Simulation summary

Crystal & Symmetry & Case & Method & Result & lab value \\
\hline
Si4Se9 & P21 & - & r2SCAN+rVV10 & ΔH_f -0.4 eV per atom & - \\
Ta3SiBi2 & P-1 & - & r2SCAN+rVV10 & cell volume per atom 22 A^3/atom & - \\
LiNbO3-type FeScO3 & - & - & r2SCAN meta-GGA & maximum magnetic moment on an individual atom 3.76 μB; μ_0M 0.00 T; E(lowest non-FM order) − E(FM) -237 meV per magnetic atom & ordered moment 3.71 μB (for Fe, 5 K, neutron powder diffraction) \\
NaFeCr4S8 (311) surface & F-43m & - & r2SCAN meta-GGA & surface energy σ 0.6 J/m^2 & - \\
Al3BC3 & P63/mmc & (10-10) surface & r2SCAN meta-GGA & surface energy σ 1.7 J/m^2 & - \\
Ca2SnS4 & P-1 & - & DD-r2SCANH with spin-orbit coupling & DD-r2SCANH minimum direct gap minus fundamental gap 0.14 eV & - \\
HeBa3C6 & R-3m & - & r2SCAN meta-GGA & ΔH_f 0.4 eV per atom & - \\
La3Zr5Ta2 & P2/m & - & r2SCAN meta-GGA & cell volume per atom 26 A^3/atom & - \\